Simulation summary

- tetragonal Fe₂Co₃Pt₇Cu₂ (space group P4mm): EAM (force field) volume 12.9 Å³ per atom
- tetragonal CaPbZr₂O₆ (space group P4/mmm): SevenNet-0+D3(BJ) (machine-learned potential) volume 14.4 Å³ per atom
- Sb₂Se₂Te, 2D form: PBEsol calculated band gap 0.66 eV
- tetragonal HfTa₂Nb₂N₅ (space group I4mm), biaxially strained by +1.6% in the (001) plane: MACE-MPA-0 (machine-learned potential) volume 11.3 Å³ per atom
- rhombohedral PtCoSi₄ (space group R3̄m), at 16 GPa: PBE volume 13.5 Å³ per atom
- tetragonal KLaNb₂O₆ (space group P4/mmm): MACE-MPA-0 (machine-learned potential) bulk modulus 176 GPa
- VSeTe, 2D form, uniaxial ΔL/L0 = +0.75% along the in-plane direction orthogonal to a shortest lattice vector: SevenNet-l3i5 (machine-learned potential) energy relative to the unstrained cell 0.299 meV/atom, uniaxial stress, positive in tension 0.373 N/m
- cubic TiSiO₄ (space group F4̄3m): HSE06+D3(BJ) calculated band gap 5.88 eV
- cubic PtCu (space group Pm3̄m): MACE-MPA-0 (machine-learned potential) volume 13.8 Å³ per atom
- rhombohedral ordered Ga₁.₅Al₀.₅O₃ (space group R3): GFN1-xTB (tight binding) bulk modulus 138 GPa
- 3R-WS₂ (space group R3m), -2.25% (0001) biaxial strain, out-of-plane dimension fixed: HSE06@PBE calculated smallest direct gap 2.856 eV [experimental value: unstrained WS2 (3R, R3m): smallest direct gap = 2.06 eV (77 K, A exciton transition energy, exciton binding not added)]
- TlGaPAs (space group R3m), on the lattice of InGaPAs: PBEsol lowest optical phonon at the zone centre (negative if imaginary) 40.76 cm⁻¹
- tetragonal GeO₂, applied [110]–[001] shear of +3.38%: PBEsol energy relative to the unstrained cell 4.763 meV/atom, shear stress 4.797 GPa
- tetragonal Sr₂ZrRuO₆ (space group P4/mmm): PBE density 5.755 g/cm³, mean distance to the nearest neighbour 2.176 Å, lattice constant a 5.733 Å, lattice constant c 4.069 Å
- ordered In₀.₅Ga₀.₅S, 2D form, biaxially strained in plane by +0.5%: RPBE (remark: doubtful) electron affinity 4.68 eV
- trigonal La₂YSc₃O₉ (space group P3m1): PBEsol hole mass (harmonic mean over directions) 3.679 m_e
- hexagonal ordered Na₀.₇₅Li₀.₂₅S (space group P6̄m2), uniaxial strain ε = -1% along [0001]: PBEsol volume 20.4 Å³ per atom
- monoclinic Zr₆AlSb (space group C2/m): PBEsol density of states within about 0.2 eV of the Fermi level 1.087 states/eV per atom
- LiInPI (space group R3m): PBEsol lattice constant a 4.058 Å, lattice constant c 20.51 Å, density 4.762 g/cm³, mean distance to the nearest neighbour 2.699 Å, shortest distance from P to its first shell of neighbours 2.531 Å, longest distance from P to its first shell of neighbours 2.531 Å
- cubic Cs₂SnI₆ (space group Fm3̄m): PET-OMAD-S (machine-learned potential) volume 42.6 Å³ per atom [experimental value: volume = 43.67 Å³/atom (293 K, diffraction)]
- Hf2Zr3O10 (space group C2/m), +4.5% shear strain between [001] and [010]: r²SCAN mean distance to the nearest neighbour 2.165 Å, shortest distance from Zr to its first shell of neighbours 2.172 Å, longest distance from Zr to its first shell of neighbours 2.237 Å
- In6P3As2Sb (space group P-4m2): PBEsol lowest optical phonon at the zone centre (negative if imaginary) 34.77 cm⁻¹
- rhombohedral Cr₆WO₁₂ (space group R3̄): PBE+U largest spin moment on one atom 2.990 μB
- orthorhombic ZrNbTa₂Si₄ (space group Pmmm), at 9 GPa: PBEsol density of states within about 0.2 eV of the Fermi level 0.457 states/eV per atom
- orthorhombic Mg₂AuIn (space group Pmm2): PET-OMat-S (machine-learned potential) bulk modulus 54 GPa
- B2 W₀.₅Mo₀.₅ (space group Pm3̄m): r²SCAN (remark: without LO-TO splitting) top optical phonon 184 cm⁻¹
- monoclinic SnGe₃SSe₃ (space group Pm), uniaxial strain ε = +1.2% along [010]: rev-vdW-DF2 calculated band gap 0.69 eV
- monoclinic In₂GaPAs₂ (space group Cm): PBEsol shortest distance from As to its first shell of neighbours 2.464 Å, longest distance from As to its first shell of neighbours 2.650 Å
- Li2NbAsO6 (space group R-3): PBE volume 9.9 Å³ per atom
- hexagonal InBN₂ (space group P6̄m2): optB88-vdW volume 14.7 Å³ per atom
- trigonal Lu₂InGaO₆ (space group P3̄m1): PBEsol (remark: without LO-TO splitting) top optical phonon 658 cm⁻¹
- Al8P7As (space group Cm): rSCAN (remark: doubtful) mean electron mass 0.23 electron masses